{"compound": "W2NiPt3", "space_group": "Pma2", "method": "r²SCAN", "bulk elastic modulus [GPa]": 304}
{"compound": "CsGaS2-mC16", "space_group": "C2/c", "method": "r²SCAN", "bulk elastic modulus [GPa]": 16}
{"compound": "CrB-type ScSi", "space_group": "Cmcm", "method": "r²SCAN", "bulk elastic modulus [GPa]": 107}
{"compound": "PtAlO2", "space_group": "R-3m", "method": "LDA", "bulk elastic modulus [GPa]": 253}
{"compound": "Ca3CdSe4", "space_group": "I4/mmm", "method": "r2SCAN+rVV10", "bulk elastic modulus [GPa]": 57}
{"compound": "Si4P2S5", "space_group": "P42/mcm", "method": "r²SCAN", "bulk elastic modulus [GPa]": 16}
{"compound": "MnTiF8", "space_group": "C2/m", "method": "r2SCAN+rVV10", "bulk elastic modulus [GPa]": 35}
{"compound": "Cd3SeS2", "space_group": "Immm", "method": "r²SCAN", "bulk elastic modulus [GPa]": 78}
{"compound": "TiNb7N12", "space_group": "Pmm2", "method": "r²SCAN", "bulk elastic modulus [GPa]": 322}
{"compound": "TaV3C", "space_group": "Pnma", "method": "r²SCAN", "bulk elastic modulus [GPa]": 247}
{"compound": "Ti2Nb4Cd4Al2C3", "space_group": "P-3m1", "method": "r2SCAN+rVV10", "bulk elastic modulus [GPa]": 133}
{"compound": "CrSi2", "space_group": "I4/mmm", "method": "r²SCAN", "bulk elastic modulus [GPa]": 215, "experiment": "CrSi2 (P6222): bulk modulus 172 GPa (single crystal)"}
{"compound": "Y2Ti3O9", "space_group": "Pnma", "method": "r²SCAN", "bulk elastic modulus [GPa]": 153}
{"compound": "BaCaAlTaO6", "space_group": "F-43m", "method": "r²SCAN", "bulk elastic modulus [GPa]": 177}
{"compound": "NiSO4", "space_group": "Cmcm", "method": "r2SCAN+U", "bulk elastic modulus [GPa]": 94}
{"compound": "AgZnF4", "space_group": "Pc", "method": "r²SCAN", "bulk elastic modulus [GPa]": 75}
{"compound": "rutile MgF2", "space_group": "P42/mnm", "method": "r²SCAN", "bulk elastic modulus [GPa]": 105, "experiment": "bulk modulus 99.6 GPa (rutile, isothermal, ultrasonic)"}
{"compound": "Ca2CuNbO6", "space_group": "P21/c", "method": "r²SCAN", "bulk elastic modulus [GPa]": 169}
{"compound": "ordered Cs0.5Rb0.5ScO2", "space_group": "P-6m2", "method": "r2SCAN+rVV10", "bulk elastic modulus [GPa]": 108}
{"compound": "Ba2ZnGa", "space_group": "P21/m", "method": "r²SCAN", "bulk elastic modulus [GPa]": 24}
{"compound": "MgZn2TeSe2", "space_group": "I-4m2", "method": "r2SCAN+rVV10", "bulk elastic modulus [GPa]": 56}
{"compound": "Ag4Ir4O13", "space_group": "F-43m", "method": "r²SCAN", "bulk elastic modulus [GPa]": 158}
{"compound": "Fr2Sc4O7", "space_group": "P21/c", "method": "r2SCAN+rVV10", "bulk elastic modulus [GPa]": 87}
{"compound": "PdZr2S4", "space_group": "C2/m", "method": "r²SCAN", "bulk elastic modulus [GPa]": 63}